EuAgAs (P63/mmc): theory against experiment

### Volume
| source | value | notes |
|---|---|---|
| experiment | 23.86 Å³/atom | diffraction |
| PET-OMat-S (machine-learned potential) | 24.13 Å³/atom | calculated |
| CHGNet 0.3.0 (machine-learned potential) | 23.95 Å³/atom | calculated |
| DFT-PBEsol | 22.25 Å³/atom | calculated |
| SevenNet-0 (machine-learned potential) | 24.25 Å³/atom | calculated |
| DFT-PBE | 23.81 Å³/atom | calculated |
| DFT-r2SCAN | 23.66 Å³/atom | calculated |

### Lattice constant c
| source | value | notes |
|---|---|---|
| experiment | 8.107 Å | Ni2In type, single crystal, X-ray diffraction |
| DFT-PBE | 7.981 Å | calculated |
| DFT-PBEsol | 7.728 Å | calculated |

### Lattice constant a
| source | value | notes |
|---|---|---|
| experiment | 4.516 Å | Ni2In type, single crystal, X-ray diffraction |
| DFT-PBE | 4.545 Å | calculated |
| DFT-PBEsol | 4.466 Å | calculated |

### Net moment
| source | value | notes |
|---|---|---|
| experiment | 2.217 μB | saturation moment per atom, single crystal, in a saturating field, in the basal plane, 2 K, dc magnetization at 9 T |
| experiment | 2.25 μB | saturation moment per atom, single crystal, in a saturating field, along c, 2 K, dc magnetization at 9 T |
| DFT-PBEsol | 2.331 μB/atom | calculated |
| DFT-PBE | 2.333 μB/atom | calculated |
| DFT-HSE06 | 2.333 μB/atom | calculated |
| DFT-r2SCAN | 2.333 μB/atom | calculated |
| SOGGA11 | 2.333 μB/atom | calculated |

### Density
| source | value | notes |
|---|---|---|
| experiment | 7.76 g/cm³ | Ni2In type, single crystal, X-ray density, X-ray diffraction |
| DFT-r2SCAN | 7.83 g/cm³ | calculated |
| DFT-PBE | 7.75 g/cm³ | calculated |
| DFT-PBEsol | 8.325 g/cm³ | calculated |